DFT results

Formula; Symmetry; Case; Theory; Remark; Result; expt.
intermetallic PtAuAgZn; P4mm; -; HSE06 hybrid DFT; -; average volume per atom 16.0 Å³ per atom; -
potassium aluminate (KAlO₂); C2; -; GGA-PBEsol; -; total (electronic + ionic) dielectric constant 6.3; -
intermetallic CaAuCd₃; I4mm; -; r2SCAN+D3(BJ)-ATM; -; density of states within about 0.2 eV of the Fermi energy 0.474 states/eV per atom; -
Ge₂C; I4̄m2; -; GGA-PBEsol; -; lowest zone-centre optic mode frequency (negative when imaginary) 86.47 cm⁻¹; -
MgSiPAs; I2₁2₁2₁; -; GGA-PBEsol; -; average volume per atom 21.9 Å³ per atom; -
In₄GaP₄Bi; Imm2; -; PET-OMat-S (machine-learned potential); -; average volume per atom 27.6 Å³ per atom; -
intermetallic MnFe₂Co₃; P4/mmm; +2.4% biaxial strain in the (110) plane, other dimensions held; MACE-MPA-0 (machine-learned potential); -; "ΔE vs. the undeformed cell 19.45 meV/atom; average in-plane stress (tensile positive) 10.41 GPa"; -
Ba₂SrCu₃O₆ (barium strontium copper oxide); C2/m; +2.4% biaxial strain in the (100) plane, other dimensions held; PET-OMAD-S (machine-learned potential); -; lowest zone-centre optic mode frequency (negative when imaginary) 84.41 cm⁻¹; -
Ta₄CoP (tantalum cobalt phosphide); I422; -; optB88-vdW; -; formation energy per atom -0.53 eV/atom; -
B3PAsSb; P3m1; -; vdW-DF-cx; -; reciprocal of the direction-averaged inverse hole effective mass 0.266 m₀; -
intermetallic PtRhCu₂; Cmmm; -; GGA-PBEsol; -; average volume per atom 12.9 Å³ per atom; -
nitrogen (N); C2/c; at 2 GPa; r2SCAN+D3(BJ); -; computed minimum vertical band gap 7.606 eV; N2 (Pa-3): optical gap = 8.5 eV (film, 6 K, VUV absorption)
Ti₃Ir₂AgGaAl₂; Amm2; -; GGA-PBEsol; -; formation energy per atom -0.62 eV/atom; -
ScAuO₂ (scandium gold oxide); R3̄m; -; WC; -; conduction-band effective mass 0.62 m₀; -
FeSi-type RuSi; P213; -; HSE06 hybrid DFT; -; computed minimum vertical band gap 0.772 eV; band gap = 0.31 eV (activated resistivity)
intermetallic RhAgCu₄; P4/mmm; -; GGA-PBEsol; -; "C33 175.9 GPa; C44 99.46 GPa; direction-averaged Drude plasma frequency 5.522 eV; basal-plane Drude plasma energy ħω_p 5.976 eV; intraband plasma energy for polarisation parallel to the c axis 4.479 eV; ρ_0λ averaged over transport directions 8.746 10⁻¹⁶ Ω m²"; -
NbMoSi2; P3m1; -; DFT-LDA; -; density of states within about 0.2 eV of the Fermi energy 0.515 states/eV per atom; -
NbMo2; Cmcm; at 4 GPa; r2SCAN meta-GGA; -; lowest zone-centre optic mode frequency (negative when imaginary) 144.1 cm⁻¹; -
FrLi₃S₂ (francium lithium sulfide); P3̄m1; -; r2SCAN meta-GGA; -; conduction-band effective mass 0.41 m₀; -
Mn₈CN; Fm3̄m; -; GGA-PBEsol; doubtful; "C44 135.8 GPa; largest local spin magnetic moment μ_spin 3.118 Bohr magnetons; ν (Hill average) 0.218; longitudinal sound velocity v_l (polycrystalline) 7.821 km/s; polycrystalline shear wave velocity 4.697 km/s; Debye temperature from elastic constants 714.4 K"; -
ZrTa2Pd3Zn6; Imm2; -; PET-MAD-S 1.6 (machine-learned potential); without LO-TO splitting; ω_max(Γ) 226 cm⁻¹; -
intermetallic GdCo₂IrPt₂; Imma; -; HISS; -; net magnetic moment μ 2.04 Bohr magnetons per atom; -
intermetallic V₂MoFe; Fm3̄m; -; r2SCAN+SOC; -; computed bandgap 0.00 eV; -
BSiAsN₄; R3; -; GGA-PBEsol; -; "C13 104.8 GPa; C33 307.8 GPa; C44 20.22 GPa; ν (Hill average) 0.351"; -